{"compound": "Co-Rh compound CoRh", "space_group": "Cmcm", "method": "TPSS", "remark": "not the ground state", "calculated band gap [eV]": 0.00}
{"compound": "antiperovskite Cr3PtN", "method": "DFT-PBEsol", "net spin moment [Bohr magnetons per atom]": 0.21}
{"compound": "In4PAs2Sb", "space_group": "Pm", "method": "PET-OMat-S+D3(BJ) (machine-learned potential)", "ΔE vs. Pmm2 order [meV atom⁻¹]": 4.218}
{"compound": "titanium selenide (TiSe2)", "system": "freestanding sheet, in-plane strain: +3%, biaxial", "method": "DFT (LDA)", "calculated band gap [eV]": 0.00}
{"compound": "LaZrNO2", "space_group": "Pmma", "system": "at p = 2.5 GPa", "method": "revPBE", "electron effective mass m* [m_e]": 0.51}
{"compound": "LiCrGe2O6", "space_group": "C2/c", "method": "DFT-r2SCAN", "highest spin moment of any atom [Bohr magnetons]": 2.870, "observed": "LiCrGe2O6 (P21/c): ordered moment 2.33 μB (for Cr)"}
{"compound": "Hg3S2Se", "space_group": "Cm", "method": "Stillinger-Weber (force field)", "bulk elastic modulus [GPa]": 62}
{"compound": "Ti-Co-Al compound Ti4CoAl7", "space_group": "Imm2", "system": "-1.5% (001) biaxial strain", "method": "AM05", "calculated band gap [eV]": 0.00}
{"compound": "HfZrO4", "space_group": "P-4m2", "method": "DFT-PBE", "electron effective mass m* [m_e]": 0.88}
{"compound": "delta-VN", "method": "LAK", "E_f [eV per atom]": -1.06, "observed": "formation enthalpy -217.2 kJ/mol, or -1.126 eV/atom (298 K)"}
{"compound": "tin telluride (SnTe)", "system": "freestanding sheet", "method": "DFT (LDA)", "remark": "doubtful", "reciprocal of the direction-averaged inverse hole effective mass [m_e]": 0.040}
{"compound": "lead zirconium tin oxide (Pb2ZrSnO6)", "space_group": "R3m", "method": "DFT-PBEsol", "E_f [eV per atom]": -2.05}
{"compound": "hexagonal delafossite YCuO2", "system": "at p = 3 GPa", "method": "DFT-PBE", "calculated Eg^dir [eV]": 2.726}
{"compound": "NaMn2Si3O9", "space_group": "P-1", "method": "PBE+U", "lattice parameter a [angstrom]": 6.588, "b lattice parameter [angstrom]": 7.244, "c [angstrom]": 7.498}
{"compound": "platinum sulfide (PtS2)", "space_group": "P-3m1", "system": "+1.6% [1-100] uniaxial strain, lateral dimensions fixed", "method": "DFT (LDA)", "minimum optical phonon frequency ω_min at the Γ point (imaginary modes negative) [1/cm]": 290.8}
{"compound": "NbRu2IrO8", "space_group": "Cmm2", "system": "+2% uniaxial strain along [001]", "method": "DFT-PBE", "average DOS within approximately ±0.4 eV of the Fermi level [states/eV per atom]": 0.465}
{"compound": "molybdenum oxide (MoO3)", "system": "freestanding sheet, in-plane strain: +1.2%, biaxial", "method": "HSE06@PBE", "calculated Eg^dir [eV]": 4.372}
{"compound": "tin silicide (SnSi7)", "space_group": "Pm", "method": "HSE03", "calculated band gap [eV]": 0.36}
{"compound": "MgCuAsCl", "space_group": "I-4m2", "method": "DFT-PBE", "volume [Å³/atom]": 20.4}
{"compound": "lanthanum scandium oxide (LaScO3)", "space_group": "I4/mcm", "system": "at p = 7.5 GPa", "method": "DFT-PBEsol", "lattice parameter a [angstrom]": 5.558, "c [angstrom]": 8.037, "mass per unit volume [g/cm^3]": 6.204, "average nearest-neighbor distance [angstrom]": 2.111, "shortest La–neighbor distance in the first coordination shell [angstrom]": 2.439, "maximum distance from La to its first-shell neighbors [angstrom]": 2.439, "observed": "LaScO3 (perovskite, Pnma) at ambient pressure: density 5.786 g/cm³ (from unit-cell volume)"}
{"compound": "cadmium zinc oxide (CdZnO2)", "space_group": "R3m", "system": "+3% [0001] uniaxial strain", "method": "DFT-PBE", "average transverse strain [%]": -1.059}
{"compound": "Li2HSeCl", "space_group": "Imma", "method": "AM05", "calculated band gap [eV]": 3.21}
{"compound": "lead zirconium titanium oxide (Pb2ZrTiO6)", "space_group": "R3m", "system": "-3% [0001] uniaxial strain, lateral dimensions fixed", "method": "DFT-PBE", "calculated Eg^dir [eV]": 2.643}
{"compound": "vanadium molybdenum carbide (VMoC2)", "space_group": "P4/mmm", "method": "DFT-PBE", "bulk elastic modulus [GPa]": 319}